With B3LYP, we obtain for BaCu₂Se₂ in I4/mmm, No. 139 a calculated min. direct gap of 1.748 eV. When BaCu2Se2 (Pnma) is measured, the band gap is 1.8 eV (powder, 295 K, diffuse reflectance).
With LDA, we obtain for ZrSiC₂ in P6₃mc, No. 186 ((0001) in-plane biaxial strain of -2.25%) a calculated min. direct gap of 0.767 eV.
Calculations on Pb3Ge2SeTe4 in R3m with TASK yield a calculated min. direct gap of 1.000 eV.
Calculations on Ge₂N₂O in Cmc2₁, No. 36 (-2% [010] uniaxial strain) with HISS yield a calculated min. direct gap of 5.563 eV.